First-principles data

According to TM, In7P2As2Sb3 (space group I-4m2) has a computed gap between filled and empty levels of 0.000 eV.
According to DFT (r2SCAN), the (100) surface of Co3B (space group Pnma) (12.7 Å film) has a mean distance to the nearest neighbour of 2.010 Å, a distance between the film's outermost nuclei of 12.09 Å and a shortest distance between two atoms of 1.916 Å.
When LaCoPO (P4/nmm) is measured, the saturation moment per atom is 0.07375 μB (layered RMXO-type oxide, powder, dc magnetization). According to DFT (r2SCAN), LaCoPO (space group P4/nmm) has a net moment of 0.14 μB/atom.
At the PET-OMat-S (machine-learned potential) level, intermetallic PdCoIn4 (space group P4/mmm) shows a bulk modulus of 78 GPa.